Computed values

In the lab, CrN (Fm-3m) shows a volume of 8.92 Å³/atom (diffraction). With DFT-LDA, we obtain for chromium nitride in P63/mmc, #194 a volume of 7.6 Å³/atom. Calculations on AgLiTaNbO6 in R3, #146 (-2% uniaxial strain along [0001]) with GGA-PBE yield a mean transverse strain of 0.543 %. With GGA-PBEsol, we obtain for Ru3Pt in Pm-3m, #221 a density of states within about 0.2 eV of the Fermi level of 0.987 states/eV per atom, a mean Fermi velocity of 6.135 10⁵ m/s, a shear modulus (Hill average) of 210.4 GPa, a Young's modulus (Hill average) of 522.3 GPa, an elastic constant C11 of 547.3 GPa and an elastic constant C12 of 231.0 GPa. Calculations on HfNbN2 in P2/m, #10 with PET-MAD-S 1.6 (machine-learned potential) yield a volume of 11.2 Å³/atom. With RPBE, we obtain for Sr2TiSnO6 in I4/m, #87 a calculated smallest direct gap of 3.121 eV. Calculations on LiNbO3-type lithium tantalate (+1% biaxial strain in the (0001) plane, other dimensions held) with GGA-PBE (remark: doubtful) yield a hole mass (harmonic mean over directions) of 2.113 m_e. As measured, unstrained GaSb (cubic, F-43m) has a Young's modulus of 76 GPa (298 K). As measured, unstrained GaSb (phase not stated) has a shear modulus of 34.2 GPa (isotropic average). With GGA-PBE, we obtain for gallium antimonide in F-43m, #216 (on the lattice of InSb) a shear modulus (Hill average) of 19.45 GPa, a Young's modulus (Hill average) of 40.02 GPa, an elastic constant C11 of 36.68 GPa, an elastic constant C12 of 2.90 GPa, an elastic constant C44 of 21.37 GPa and a transverse speed of sound in a polycrystal of 2.114 km/s. With EAM (force field), we obtain for Fe4PtNi3 in P4/mmm, #123 a bulk modulus of 154 GPa. With PET-OMat-S (machine-learned potential), we obtain for CdZnO2 in P-4m2, #115 an elastic constant C44 of 43.24 GPa, a Poisson's ratio (Hill average) of 0.373, a longitudinal speed of sound in a polycrystal of 4.967 km/s, a transverse speed of sound in a polycrystal of 2.235 km/s and an elastic Debye temperature of 307.4 K. Calculations on Hf2Ti2TaN5 in Imm2, #44 with MACE-MPA-0 (machine-learned potential) (remark: without LO-TO splitting) yield a top optical phonon of 524 cm-1. As measured, FeSi0.5Ge0.5 (alloy, cubic FeSi type, P213) has a saturation moment per atom of 0.1 μB (polycrystal, 5 K, spontaneous moment, SQUID magnetometry). Calculations on Fe2GeSi in P-6m2, #187 with AM05 yield a net moment of 0.56 μB/atom. With PET-MAD-S 1.6 (machine-learned potential), we obtain for Si2GeSn in R3m, #160 (+1.5% biaxial strain in the (10-10) plane) a volume of 24.7 Å³/atom. Calculations on BC8 tin with GGA-PBEsol yield a density of states within about 0.2 eV of the Fermi level of 0.282 states/eV per atom. With DFT-LDA, we obtain for W3Mo in P2/m, #10 (-1.5% uniaxial strain along [100]) a calculated band gap of 0.00 eV. With PET-OMat-S (machine-learned potential), we obtain for ZnHfH6 in R-3m, #166 (at 20 GPa) a volume of 5.9 Å³/atom. With PBE+U, we obtain for SrV2Sb2O7 in R32, #155 a volume of 18.4 Å³/atom. Calculations on Ti4NbN5 in R-3m with GFN1-xTB (tight binding) (remark: without LO-TO splitting) yield a top optical phonon of 474 cm-1. As measured, BaTiO3 (P4mm) has a highest zone-centre phonon of 515 cm⁻¹ (single crystal, Raman). With GGA-PBE, we obtain for cubic perovskite barium titanate (remark: without LO-TO splitting) a top optical phonon of 453 cm-1. With GGA-PBEsol, we obtain for In2VPO8 in Amm2, #38 (+3.6% biaxial strain in the (001) plane) an energy relative to the unstrained cell of 18.72 meV/atom and a mean in-plane stress, positive in tension of 6.419 GPa. Calculations on Sc3InAlN5 in R3m, #160 (+1.2% biaxial strain in the (0001) plane) with PET-OMat-S (machine-learned potential) yield a volume of 11.4 Å³/atom. Experimentally, Ca (Fm-3m) has a volume of 43.34 Å³/atom (diffraction). With r²SCAN, we obtain for calcium in Im-3m, #229 a volume of 43.5 Å³/atom. With GGA-PBE, we obtain for Pb3GaPO7 in P63mc, #186 a density of 6.822 g/cm³, a mean distance to the nearest neighbour of 1.847 Å, a lattice constant a of 5.869 Å, a lattice constant c of 13.62 Å and a mean distance from the Pb site to its first shell of neighbours of 2.532 Å. Calculations on WMoCSi in P3m1 (+1% biaxial strain in the (0001) plane) with GGA-PBEsol yield a volume of 12.5 Å³/atom. With MS2, we obtain for Na2KAlF6 in Fm-3m, #225 a calculated band gap of 5.69 eV.